Simulation summary

Formula	Space group	Case	measured	Functional	Remark	Result
Al2In2AsSb3(010) surface	P1	8.8 Å film	-	DFT-PBEsol	-	electron affinity (EA) 4.0 eV
Nb2BAs	P63/mmc	-	-	DFT-HSE06	-	theoretical E_gap 0.0 eV
aluminum (Al)	P4132	(001)-oriented surface, 10.4 Å film	-	mBEEF	-	electronic DOS in a window of about ±0.2 eV centered on the Fermi energy 0.408 states/eV per atom
Ir3Ca5O12	P-62m	Se incorporated on the O sublattice (4-fold site), 1 in 24	-	DFT-HSE06	-	substitutional energy 2.8 eV
BiTaO4	P-1	Ge substituting for Ta (site 1 of 2), 1 in 4	-	DFT-PBEsol	doubtful: the moment doesn't fit the electron count, so bands are partly filled on this k-mesh	total magnetic moment per cell 0.889 μ_B; largest atomic spin magnetic moment 0.186 μ_B
In2NiLu	Cmcm	-	-	r2SCAN+rVV10	-	enthalpy of formation -0.5 eV per atom
astatine (At)	Cmce	isolated sheet, 4 layers	-	MGGAC	-	electron affinity (EA) 4.6 eV
β-cobalt pyroarsenate	-	-	Co2As2O7 (P-1): volume 11.81 Å³/atom (295 K, diffraction)	DFT-PBEsol	doubtful: it relaxed to a cell whose proportions differ from the given one's by over 8%	volume 12 Å3/atom
VSe2	P63/mmc	-	-	mBEEF	-	electronic DOS in a window of about ±0.4 eV centered on the Fermi energy 0.374 states/eV per atom; spin polarisation of the electronic states near the Fermi level 80.55 %; largest atomic spin magnetic moment 1.530 μ_B
Sn9La2Mg	P4/mmm	neutral Mg-on-Sn antisite defect (site 2 of 4), 24-atom cell, from the pure elements	-	BEEF-vdW	doubtful: it includes the strain energy of another functional's geometry	formation energy 0.2 eV
Pd2La2Ca	P4/mbm	-	-	DFT-PBEsol	-	single-crystal elastic constant C33 87.12 GPa; single-crystal elastic constant C44 20.03 GPa; Poisson's ratio νH in the Hill approximation 0.385; polycrystalline longitudinal sound velocity 3.412 km s⁻¹; S-wave velocity of the polycrystalline material 1.475 km s⁻¹; Debye temperature ΘD from the average sound velocity 167.7 K
SnGe3Si2N8	C2/m	neutral vacant N site (next to 1 Ge, 2 Si and 1 Sn), 28-atom cell, from the pure elements	-	DFT-r2SCAN	-	formation energy 2.5 eV
CaSrAs2P4	P1	-	-	DFT-HSE06	-	compression modulus 49 GPa
AgLaCs2I6	P-3m1	-	-	DFT-PBEsol	-	volume 43 Å3/atom
Ni3NbTi4Ge4	Pm	Cu incorporated on the Ni sublattice (3-fold site), 1 in 6	-	DFT-HSE06	-	electronic DOS in a window of about ±0.4 eV centered on the Fermi energy 0.453 states/eV per atom
Ni3Pt3Ir(10-11) surface	R-3	11.0 Å film	-	DFT-PBEsol	-	total magnetic moment per atom 0.4 μ_B/atom